DFT results

GW (G0W0 from PBE) run on monoclinic caustic soda finished: calculated band gap = 5.9 eV
GW (G0W0 from PBE) run on MgCdZnTe3 (P3m1) finished: calculated band gap = 1.9 eV
DFT-PBE run on Ti4B3C (Pm), ε_biax = +2.4% in the (001) plane finished: calculated band gap = 0.0 eV
DFT-PBEsol run on wurtzite AlN (P63mc) finished: calculated band gap = 4.0 eV; vs experimental value: band gap = 6.2 eV (adamantine, 300 K)
DFT-PBE run on MAX-phase Ti2CGe, under uniaxial strain of -2.25% in the [0001] direction, other dimensions fixed finished: calculated band gap = 0.0 eV; vs experimental value: unstrained Ti2CGe (P63/mmc): band gap = 0 eV (a metal, no gap)
HSE06@PBE run on GaAl5P5N (Cm) finished: calculated band gap = 1.6 eV
DFT-HSE06 run on lead hafnium oxide (PbHfO3) (R3m), biaxially strained by +2% in the (0001) plane, cell otherwise fixed finished: calculated band gap = 4.1 eV; vs experimental value: unstrained PbHfO3 (perovskite, Pbam): band gap = 3.4 eV (optical measurement)
SCAN run on MoNbN2 (P4/mmm), on the lattice of HfNbN2 finished: calculated band gap = 0.0 eV
PW91 run on TiSi2O6 (C222) finished: calculated band gap = 4.0 eV
DFT-HSE06 run on AlBAs2 (P-62m) finished: calculated band gap = 0.0 eV
DFT-r2SCAN run on SnSi5C6 (C2), at 5 GPa finished: calculated band gap = 1.7 eV
DFT-HSE06 run on GeSb2S2Te2 (Cm) finished: calculated band gap = 0.2 eV
DFT-PBEsol run on Ca2AgGe (Amm2) finished: calculated band gap = 0.0 eV
DFT-r2SCAN run on Ba2SrTi3O9 (Pm), ε_biax = -2.4% in the (001) plane finished: calculated band gap = 2.3 eV
optB88-vdW run on α′-Ag3In finished: calculated band gap = 0.0 eV
DFT-PBE run on tungsten(IV) sulfide (WS2) (P63/mmc) finished: calculated band gap = 0.9 eV; vs experimental value: band gap = 1.38 eV